Calculated properties

formula & symmetry & experiment & theory & result \\
\hline
SnS2O7 & P21 & - & DFT-PBE & mean atomic volume 19.5 Å³/atom \\
Ca$_2$MnCrO$_6$ & P2$_1$/c, no. 14 & - & r2SCAN+U & mean atomic volume 10.4 Å³/atom \\
Ti$_3$Fe$_9$Si$_4$ & R-3m, no. 166 & - & DFT (r2SCAN) & ΔH$_f$ -0.42 eV atom⁻¹ \\
Sc$_2$FeAlSi & C2/m, no. 12 & - & DFT (r2SCAN) & net magnetization 0.00 μB per atom \\
manganese diiodide (MnI$_2$) & Pbcn, no. 60 & MnI2 (P-3m1): band gap = 4.4 eV (film, 1 layer, scanning tunnelling microscopy and spectroscopy) & r2SCAN+U+rVV10 & theoretical band gap E$_g$ 2.74 eV \\
BC5 & P3m1 & - & DFT-PBE & modulus of rigidity 347 GPa; elastic modulus (E) 796 GPa \\
CsPb$_2$Br$_4$Cl & I4/mcm, no. 140 & - & r2SCAN+rVV10 & theoretical density 5.76 g/cm^3; ΔE vs. competing phases -4 meV atom⁻¹; cohesive energy per atom 3.20 eV atom⁻¹ \\
Li3TeI & P21/m & - & r2SCAN+rVV10 & ΔH$_f$ -1.22 eV atom⁻¹ \\